First-principles data

Sc3US6 (scandium uranium sulfide) (space group #11) by DFT (r2SCAN) => calculated E$_g$ (direct) 0.37 eV, calculated electronic band gap E$_g$ with SOC included 0.34 eV
FeCaP$_2$O$_7$ (space group P$\bar{1}$) by hybrid DFT (HSE06) => calculated E$_g$ (direct) 4.29 eV
Sr$_2$CuAuP$_2$ (strontium copper gold phosphide) (space group P$\bar{6}$m2) by hybrid DFT (HSE06) => calculated E$_g$ (direct) 0.35 eV, calculated electronic band gap E$_g$ with SOC included 0.00 eV
LuK$_3$Sb$_2$O$_6$ (space group P$\bar{3}$m1) by hybrid DFT (HSE06) => calculated E$_g$ (direct) 4.23 eV, calculated electronic band gap E$_g$ with SOC included 3.71 eV, calculated lowest direct energy gap with spin–orbit effects 4.16 eV
Mn$_2$FeP$_3$O$_{12}$ (space group C2/c) by hybrid DFT (HSE06) => calculated E$_g$ (direct) 2.09 eV
CsNp$_2$S$_5$ (cesium neptunium sulfide) (space group Immm) by hybrid DFT (HSE06) => calculated E$_g$ (direct) 0.27 eV
Rb3CeV2O8 (space group P-3m1) by hybrid DFT (HSE06) => calculated E$_g$ (direct) 2.69 eV
Ba$_2$RuOsO$_6$ (barium ruthenium osmium oxide) (space group R$\bar{3}$m) by hybrid DFT (HSE06) => calculated E$_g$ (direct) 1.08 eV
LiScPuCl$_6$ (lithium scandium plutonium chloride) (space group P$\bar{3}$1c) by hybrid DFT (HSE06) => calculated E$_g$ (direct) 0.77 eV
BaMg$_2$S$_3$ (barium magnesium sulfide) (space group Immm) by GW (G0W0 from r2SCAN) => calculated E$_g$ (direct) 4.13 eV, spectral weight of the quasiparticle peak at the VBM 0.78, CBM quasiparticle weight Z 0.83, calculated electronic band gap E$_g$ with SOC included 3.79 eV, calculated lowest direct energy gap with spin–orbit effects 4.13 eV
PdNaIO$_6$ (space group P312) by hybrid DFT (HSE06) => calculated E$_g$ (direct) 3.45 eV, calculated electronic band gap E$_g$ with SOC included 3.29 eV, calculated lowest direct energy gap with spin–orbit effects 3.39 eV
Tl4CeS4 (space group C2/m) by hybrid DFT (HSE06) => calculated E$_g$ (direct) 1.72 eV, calculated electronic band gap E$_g$ with SOC included 1.32 eV, calculated lowest direct energy gap with spin–orbit effects 1.54 eV
h-MgO by hybrid DFT (HSE06) => calculated E$_g$ (direct) 5.05 eV, calculated electronic band gap E$_g$ with SOC included 5.05 eV; vs measured: MgO (Fm-3m): band gap = 7.6 eV; MgO (rock-salt, Fm-3m): band gap = 7.8 eV (approximate)
Li$_3$BiMnO$_6$ (lithium bismuth manganese oxide) (space group C2) by hybrid DFT (HSE06) => calculated E$_g$ (direct) 3.66 eV, calculated electronic band gap E$_g$ with SOC included 3.62 eV
natrotantite (Ta$_4$Na$_2$O$_{11}$) by hybrid DFT (HSE06) => calculated E$_g$ (direct) 5.18 eV, calculated electronic band gap E$_g$ with SOC included 4.91 eV, calculated lowest direct energy gap with spin–orbit effects 5.13 eV; vs measured: smallest direct gap = 4.5 eV (powder, UV-vis diffuse reflectance), band gap = 4.3 eV (powder)
C$_9$H$_{10}$N$_3$O$_9$Sm (space group P$\bar{1}$) by hybrid DFT (HSE06) (remark: 4f levels left out) => calculated E$_g$ (direct) 4.31 eV
Co$_2$ZnSbO$_6$ (space group P1) by hybrid DFT (HSE06) (remark: In HSE06's run a moment on Co fell from 1.95 to 0.01 μB. In many like cases that we examined, a state that kept its moment lay lower in HSE06, so this gap may be a higher state's, and far off) => calculated E$_g$ (direct) 3.23 eV, calculated electronic band gap E$_g$ with SOC included 3.14 eV
Cs2CuAl3F12 (space group R-3m) by hybrid DFT (HSE06) => calculated E$_g$ (direct) 3.80 eV, calculated electronic band gap E$_g$ with SOC included 3.76 eV
Pb$_2$KP$_5$O$_{15}$ (space group Pc) by DFT (r2SCAN) => calculated E$_g$ (direct) 4.89 eV, calculated electronic band gap E$_g$ with SOC included 4.41 eV
LiMn$_3$H$_6$Se$_8$O$_{24}$ (space group R$\bar{3}$) by hybrid DFT (HSE06) => calculated E$_g$ (direct) 3.27 eV
C$_2$H$_7$N$_{11}$ (space group P$\bar{1}$) by hybrid DFT (HSE06) => calculated E$_g$ (direct) 4.74 eV, calculated electronic band gap E$_g$ with SOC included 4.74 eV
Na$_2$AlCrO$_4$ (sodium aluminum chromium oxide) (space group P2/m) by r2SCAN+U => calculated E$_g$ (direct) 3.79 eV
Hg$_2$GeSe$_4$ (space group I$\bar{4}$) by hybrid DFT (HSE06) => calculated E$_g$ (direct) 1.24 eV, calculated electronic band gap E$_g$ with SOC included 1.11 eV, calculated lowest direct energy gap with spin–orbit effects 1.11 eV; vs measured: band gap = 1.17 eV (powder, UV-vis diffuse reflectance)
Fr$_2$Zn$_2$Se$_3$ (francium zinc selenide) (space group C2/m) by hybrid DFT (HSE06) => calculated E$_g$ (direct) 2.07 eV, calculated electronic band gap E$_g$ with SOC included 2.00 eV, calculated lowest direct energy gap with spin–orbit effects 2.00 eV
C$_{12}$H$_{14}$ClN$_5$O$_4$ (space group P$\bar{1}$) by hybrid DFT (HSE06) => calculated E$_g$ (direct) 3.93 eV, calculated electronic band gap E$_g$ with SOC included 3.82 eV
MgTi$_2$O$_4$ (magnesium titanium oxide) (space group P1) by hybrid DFT (HSE06) => calculated E$_g$ (direct) 1.65 eV
Rb$_4$Ag$_2$BiAs (rubidium silver bismuth arsenide) (space group Amm2) by hybrid DFT (HSE06) => calculated E$_g$ (direct) 1.57 eV, calculated electronic band gap E$_g$ with SOC included 1.33 eV, calculated lowest direct energy gap with spin–orbit effects 1.40 eV
Au$_3$NbSe$_4$ (gold niobium selenide) (space group P$\bar{4}$3m) by r2SCAN+rVV10 => calculated E$_g$ (direct) 1.11 eV, calculated electronic band gap E$_g$ with SOC included 0.66 eV
MgBrCl (space group C2/m) by hybrid DFT (HSE06) => calculated E$_g$ (direct) 6.05 eV, calculated electronic band gap E$_g$ with SOC included 5.88 eV, calculated lowest direct energy gap with spin–orbit effects 5.88 eV
SnSiF6 (space group C2/c) by hybrid DFT (HSE06) => calculated E$_g$ (direct) 6.38 eV, calculated electronic band gap E$_g$ with SOC included 6.31 eV, calculated lowest direct energy gap with spin–orbit effects 6.31 eV
Rb$_3$Sr$_2$PaSe$_6$ (rubidium strontium protactinium selenide) (space group C2/m) by r2SCAN+rVV10 => calculated E$_g$ (direct) 1.99 eV, calculated electronic band gap E$_g$ with SOC included 1.84 eV
Cd$_2$V$_2$O$_7$ (cadmium vanadium oxide) (space group P$\bar{1}$) by DFT (r2SCAN) => calculated E$_g$ (direct) 2.98 eV